Calculated properties

According to optPBE-vdW, Pt2NiAl (space group P4/mmm) has a volume of 14.0 A^3/atom. According to Stillinger-Weber (force field), Cd4SSe3 (space group Pm, monoclinic) (+1.6% (001) biaxial strain) has a lowest ω_opt(Γ) (< 0 if imaginary) of 76.06 cm-1. At the PBEsol on HSE06 bands + SOC level, BeS (beryllium monosulfide) (space group P-3m1, trigonal) shows a direction-averaged μ_e at 300 K of 111.9 cm²/(V s), an electron mobility in the ab plane at 300 K of 158.9 cm²/(V s), a hole mobility at 300 K averaged over x, y and z of 43.67 cm²/(V s), a μ_h,ab (300 K) of 14.25 cm²/(V s) and a μ_h (∥ c, 300 K) of 102.5 cm²/(V s). At the HISS+SOC level, ZrWIr6 (space group P-6m2) shows a calculated band-gap energy of 0.00 eV. At the r2SCAN level, MgO2Zn (space group Cm, monoclinic) shows an ε_s of 7.0. According to r2SCAN, BaGa2Se2Te2 (space group Cccm, orthorhombic) has an average high-frequency dielectric constant of 6.270 and an orientationally averaged refractive index in the long-wavelength limit of 2.504. At the r2SCAN+D3(BJ) level, Mo3Se8W (space group P-6m2, hexagonal) (remark: without LO-TO splitting) shows a maximum zone-center phonon frequency (no LO-TO splitting) of 357 cm-1. According to HSE06, Zr4Te3S (space group Pm) has a calculated band-gap energy of 0.00 eV. According to MACE-MPA-0 (machine-learned potential), CaGeO7SiZr (space group P1, triclinic) has a formation energy from the elements of -2.92 eV per atom. At the SevenNet-l3i5 (machine-learned potential) level, Zr2Ni2Sn (space group Cmmm) (-0.75% biaxial strain in the (010) plane) shows a volume of 17.6 A^3/atom. Experimentally, unstrained Zr2Ni2Sn (P4/mbm) has a volume of 17.05 Å³/atom (diffraction). At the r2SCAN level, rocksalt barium monotelluride (+1.5% (001) biaxial strain) shows a lowest ω_opt(Γ) (< 0 if imaginary) of 83.39 cm-1, an isotropic average of the lattice thermal conductivity tensor at 300 K of 6.761 W/m-K, a lattice thermal conductivity κ_⊥ (normal to c) at 300 K of 6.172 W/m-K, a c-axis lattice thermal conductivity at 300 K of 7.940 W/m-K and a directionally averaged lattice thermal conductivity at 300 K without isotope scattering of 6.973 W/m-K. According to r2SCAN+SOC, SrNb2Au2 (space group I4/mmm) has a formation energy from the elements of -0.10 eV per atom. According to MACE-MPA-0 (machine-learned potential), AgAuCa (space group Imma, orthorhombic) has a lowest ω_opt(Γ) (< 0 if imaginary) of 34.01 cm-1. At the vdW-DF2 level, Ni2Si2Ta (space group I4/mmm, tetragonal) (remark: without LO-TO splitting) shows a maximum zone-center phonon frequency (no LO-TO splitting) of 504 cm-1. According to r2SCAN, Sc2Te4Ti (space group Cmmm, orthorhombic) (constrained to the Sc2HfTe4 lattice) has a net spin moment of 0.21 Bohr magnetons per atom. According to r2SCAN0+SOC, Fe3P2Ti2 (space group R3m, rhombohedral) (constrained to the Ti2Ru3P2 lattice) has a calculated band-gap energy of 2.34 eV.